Bi2Na2O2SSe [P4mm, tetragonal], +1.5% uniaxial strain along [001]; PBEsol (remark: without LO-TO splitting); ω_max(Γ) 436 1/cm
magnesium mercury telluride (MgHgTe2) [C2/m, monoclinic]; PET-MAD-S 1.6 (machine-learned potential) (remark: without LO-TO splitting); ω_max(Γ) 224 1/cm
cesium sodium thallium chloride (CsNa2TlCl4) [P2/m, monoclinic]; PET-OMat-S (machine-learned potential) (remark: without LO-TO splitting); ω_max(Γ) 162 1/cm
zirconium titanium oxide (ZrTiO4) [Pmc2_1, orthorhombic]; PBEsol (remark: without LO-TO splitting); ω_max(Γ) 965 1/cm [experimental value: ZrTiO4 (alloy, Pbcn): highest zone-centre phonon = 799 cm⁻¹ (Raman spectroscopy)]
monoclinic O3W [P2_1/c, monoclinic], at 5 GPa; r2SCAN (remark: without LO-TO splitting); ω_max(Γ) 1072 1/cm
lanthanum platinum copper nitride (La2PtCuN) [P4/mmm, tetragonal]; r2SCAN (remark: without LO-TO splitting); ω_max(Γ) 664 1/cm
Rb4IrO4 [C2/m], on the lattice of Cs4IrO4; MACE-MPA-0 (machine-learned potential) (remark: without LO-TO splitting); ω_max(Γ) 604 1/cm
AlGaSSe2 [Cc, monoclinic], -3% biaxial strain in the (001) plane; PBE0-1/3 (remark: without LO-TO splitting); ω_max(Γ) 503 1/cm
barium manganese oxide (Ba2MnO3) [Immm, orthorhombic], on the lattice of Sr2MnO3; PET-OMat-S (machine-learned potential) (remark: without LO-TO splitting); ω_max(Γ) 539 1/cm
niobium silicide (NbSi2) [Cmcm, orthorhombic], +2.4% biaxial strain in the (001) plane, other dimensions held; MACE-MPA-0 (machine-learned potential) (remark: without LO-TO splitting); ω_max(Γ) 316 1/cm
1T-PdSe2, at 1 GPa; r²SCAN+D3(BJ) (remark: without LO-TO splitting); ω_max(Γ) 233 1/cm [experimental value: PdSe2 (orthorhombic puckered pentagonal layered, Pbca) at ambient pressure: highest zone-centre phonon = 271.5 cm⁻¹ (300 K, Raman)]
Pb3S2Se4Sn3 [C2, monoclinic]; r2SCAN (remark: without LO-TO splitting); ω_max(Γ) 196 1/cm